First-principles data

[r2SCAN] tetragonal SmMgSb [I4/mmm] (remark: 4f moments left out): net moment = 0.0 μB/atom
[r2SCAN] orthorhombic Co₂SiP [Pmn2₁]: density = 6.50 g/cm³, cohesive energy = 4.88 eV/atom, states at Fermi level = 0.18 per eV per atom
[HSE06] elpasolite Cs2LiYCl6 [Fm-3m]: theoretical band gap = 6.3 eV; vs experiment: band gap 7.5 eV (estimate from optical spectroscopy)
[r2SCAN] cubic CaReF₆ [Fm-3m]: energy of formation = -3.1 eV/atom
[PBE] cubic Mg₄OTe₃ [P-43m]: energy of formation = -1.1 eV/atom
[r2SCAN] hexagonal LuMgAg [P-62m]: net moment = 0.0 μB/atom
[r2SCAN+rVV10] hexagonal ordered Ba₀.₅Sr₀.₅Cl₂ [P-6], species: H2O: energy given off on taking up H2O = 0.87 eV per molecule, mass that the first step takes up as H2O = 2.5 %
[r2SCAN] tetragonal CsTl₂CuF₅ [P4/mbm]: theoretical least direct gap = 1.60 eV
[r2SCAN+rVV10] monoclinic Tl₅ScO₄ [C2/c]: theoretical least direct gap = 1.60 eV
[r2SCAN] Mn2Co2N [P4/mmm]: density = 7.06 g/cm³, cohesive energy = 4.30 eV/atom, states at Fermi level = 0.49 per eV per atom
[r2SCAN] tetragonal SrIr₂Si₂ [I4/mmm]: energy of formation = -1.0 eV/atom
[r2SCAN+rVV10] InSBr [Pmmn]: energy of formation = -0.9 eV/atom
[r2SCAN] orthorhombic BaCu₅Sb₃ [Cmcm]: net moment = 0.0 μB/atom
[r2SCAN+rVV10] triclinic NaScPBr₇ [P-1]: energy of formation = -1.3 eV/atom
[r2SCAN] cubic Sm₂Ti₂O₇ [Fd-3m]: volume = 12 Å³/atom
[r2SCAN with spin-orbit coupling in second variation] hexagonal FeIr₃ [P6₃/mmc]: orbital moment of the most magnetic atom in r2SCAN = 0.087 μB